Simulation summary

PET-MAD-S 1.6 (machine-learned potential) predicts that Hf2Nb2C3N (R3m) has an average volume per atom of 11.7 A^3/atom.
SevenNet-0 (machine-learned potential) predicts that copper manganese antimonide (CuMnSb) (I$\bar{4}$m2) (+3% uniaxial strain along [110]) has a strain energy per atom of 2.565 meV per atom and a uniaxial stress (tension positive) of 1.527 GPa.
DFT-PBEsol gives In$_{2}$GaAlSbAs$_{3}$ (Pmm2) (+1% uniaxial strain along [010]) a longest Sb–neighbour distance in the first coordination sphere of 2.772 Å and a ⟨ε$_{⊥}$⟩ of -0.272 %.
Measurements on unstrained SiZrO4 (zircon, tetragonal, I41/amd) find a highest zone-centre phonon of 1008 cm⁻¹ (Raman spectroscopy). rigid-ion Morse (force field) predicts that SiZrO$_{4}$ (I$\bar{4}$m2) (-2.4% biaxial strain in the (001) plane) (remark: doubtful: it relaxed to a cell whose proportions differ from the given one's by over 8%; without LO-TO splitting) has a highest Γ-point phonon frequency of 1078 1/cm.
DFT-PBE gives PbSnSTe (Pmm2) (+3% biaxial strain in the (001) plane, other dimensions held) a calculated smallest direct gap of 0.200 eV.
Measurements on unstrained Ni3Fe (Pm-3m) find an ordered moment of 2.97 μB (for Fe, neutron diffraction). DFT-PBEsol predicts that Ni$_{3}$Fe intermetallic (I4/mmm) (+2.4% biaxial strain in the (001) plane) has an average DOS within approximately ±0.2 eV of the Fermi level of 1.000 states/eV per atom, an average electron speed at the Fermi level of 2.408 10⁵ m/s, a degree of spin polarisation around E$_{F}$ of -67.29 %, a maximum site-projected spin moment of 2.767 μ_B, a strain energy per atom of 9.187 meV per atom and a mean biaxial stress (tension positive) of 5.546 GPa.
Experimentally, HfO2 (P21/c) has a volume of 11.53 Å³/atom (diffraction). r2SCAN+rVV10 predicts that rutile HfO$_{2}$ (P4$_{2}$/mnm) has an average volume per atom of 12.3 A^3/atom.
DFT-PBE predicts that an atomically thin sheet of SnGeRhVTe$_{6}$ (+1.2% biaxial strain in its plane) has a mean distance to the closest neighbouring atom of 2.677 Å, a thickness d from the bottommost to the topmost atom of 3.326 Å, a shortest Te–neighbor distance in the first coordination shell of 2.650 Å and a longest Te–neighbour distance in the first coordination sphere of 2.833 Å.
DFT (r2SCAN) gives CuAl$_{3}$ intermetallic (I4/mmm) (on the lattice of AgAl3) an average DOS within approximately ±0.2 eV of the Fermi level of 0.332 states/eV per atom and an average electron speed at the Fermi level of 13.46 10⁵ m/s.
PBE+U gives AgNiHfO4 (Imma) an a of 6.255 Å, a b of 6.520 Å and a cell parameter along the c axis of 8.804 Å.
DFT-PBE predicts that yttrium indium nitride (YInN$_{2}$) (P4/mmm) (remark: without LO-TO splitting) has a highest Γ-point phonon frequency of 445 1/cm.
PBE+U predicts that potassium chromium oxide (K$_{2}$Cr$_{9}$O$_{19}$) (C2/m) has a net magnetic moment μ of 0.60 Bohr magnetons per atom.
PET-OMAD-S (machine-learned potential) predicts that tantalum molybdenum carbide (TaMoC$_{2}$) (P$\bar{6}$m2) (at 3 GPa) has an average volume per atom of 10.3 A^3/atom.
DFT-PBEsol predicts that hafnium ruthenium bismuth arsenide (Hf$_{3}$Ru$_{3}$BiAs$_{2}$) (P3) has a heat of formation of -0.56 eV/atom.
DFT (r2SCAN) predicts that Ir2PtPdSi4 (Pm) (+1.6% biaxial strain in the (001) plane, other dimensions held) has a mean distance to the closest neighbouring atom of 2.419 Å, a shortest Pt–neighbor distance in the first coordination shell of 2.448 Å and a longest Pt–neighbour distance in the first coordination sphere of 3.021 Å.
When ThRu2 (Fd-3m) is measured, the formation enthalpy is -86.69 kJ/mol (high-temperature direct synthesis calorimetry). MACE-MPA-0 (machine-learned potential) gives ThRu$_{2}$ intermetallic (Fd$\bar{3}$m) a heat of formation of -0.32 eV/atom.